Computed values

Formula & Symmetry & Case & Method & Remark & Result & lab value \\
\hline
SnSSe & P2/m & +3% uniaxial strain along [001], other dimensions held & PBE+D3(BJ) & without LO-TO splitting & highest-frequency Γ mode without LO–TO splitting 294 1/cm & - \\
antiperovskite AlMn₃N & Pm-3m & - & GGA-PBEsol & - & magnetic moment 0.55 Bohr magnetons per atom & - \\
HfCdMgGeO₆ & R3 & - & HSE06@PBE & - & computed direct band gap 4.722 eV & - \\
NiPtGeSi & Pmc2₁ & - & PET-OMat-S (machine-learned potential) & - & G_Hill 57.36 GPa; E_Hill 152.6 GPa & - \\
KI & Cmcm & - & r²SCAN & - & ρ 3.276 g cm⁻³; average nearest-neighbor distance ⟨dNN⟩ 3.520 angstrom; a-axis lattice constant 4.524 angstrom; b lattice parameter 13.45 angstrom; cell parameter along the c axis 5.532 angstrom; avg. NN distance at the K site (7 neighbors) 3.666 angstrom & KI (rock salt, Fm-3m): density 3.125 g/cm³ (295 K, X-ray) \\
ordered Sn₀.₅Ge₀.₅O & P4/nmm & +3% biaxial strain in the (001) plane, other dimensions held & r²SCAN+rVV10 & without LO-TO splitting & highest-frequency Γ mode without LO–TO splitting 525 1/cm & - \\
Sb₂Te₃ & R-3m & -0.75% uniaxial strain along [11-20] & PBE+D3(BJ) & - & computed band gap Eg 0.00 eV & unstrained Sb2Te3 (R-3m): band gap 0.3 eV (300 K) \\
WB4 & Immm & - & MACE-MPA-0 (machine-learned potential) & - & volume 8.6 Å³/atom & WB4 (P63/mmc): volume 7.42 Å³/atom (diffraction) \\
SnGe2O6 & C2 & +2.4% biaxial strain in the (001) plane & TPSS & - & electron effective mass m* 0.43 mₑ & - \\
MoTiN & R3m & - & DFT-LDA & - & density of states within about 0.2 eV of the Fermi energy 0.552 states/eV per atom; average band velocity magnitude at EF 3.802 10⁵ m/s & - \\
InCuPd & P3m1 & - & SevenNet-l3i5 (machine-learned potential) & - & elastic tensor component C11 150.1 GPa; elastic tensor component C12 108.1 GPa; elastic tensor component C13 96.10 GPa; elastic tensor component C33 154.4 GPa; elastic tensor component C44 -0.66 GPa & - \\
HfBa₂Si₂O₈ & P4bm & - & WC & doubtful: it includes the strain energy of another functional's geometry & enthalpy of formation -3.20 eV per atom & - \\
Pt₃MgCaO₈ & R3m & - & PBE0@PBE & - & computed band gap Eg 3.88 eV & - \\
Ti₃CaSr₂O₉ & P4/mmm & - & LAK & doubtful & hole effective mass mh* harmonically averaged over directions 1.168 mₑ & - \\
CaHBr & P6₃/mmc & on the lattice of CaHI & GW (G0W0@PBE) & - & computed band gap Eg 5.38 eV & - \\
BN & P6₃/mmc & +1% biaxial strain in the (0001) plane & non-SCC DFTB+LJ (tight binding) & doubtful & hole effective mass mh* harmonically averaged over directions 1.008 mₑ & - \\
Ni₄Pt₂FeCr & Pmmm & - & DFT-LDA & - & volume 11.6 Å³/atom & - \\
Hf₂ZrN₄ & Pm & - & r²SCAN+D3(BJ)-ATM & - & computed direct band gap 2.770 eV & - \\
ordered W₀.₅Mo₀.₅Se₂ & - & nanosheet, +0.75% uniaxial strain in its plane, at right angles to a shortest lattice vector & Stillinger-Weber (force field) & doubtful: the cell may not be fully relaxed & lowest zone-center optical phonon frequency (negative if imaginary) 121.2 1/cm & - \\
Ba2MgIrO6 & Fm-3m & at 10 GPa & GGA-PBE & not the ground state; doubtful & spin polarisation near the Fermi level 20.95 % & - \\
V₄SrCs₂O₁₂ & P4/mmm & +3% uniaxial strain along [001], other dimensions held & r²SCAN & - & computed direct band gap 2.926 eV & - \\
Ga₄TeSe₂S & P3m1 & - & PET-OMat-S+D3(BJ) (machine-learned potential) & - & bulk modulus B 30 GPa & - \\
ZnCdSSe & P3m1 & +2% biaxial strain in the (0001) plane & Stillinger-Weber (force field) & - & volume 24.5 Å³/atom & - \\
cubic TiF₃ & - & - & PET-OMat-S (machine-learned potential) & - & volume 15.4 Å³/atom & TiF3 (R-3c): volume 14.53 Å³/atom (diffraction) \\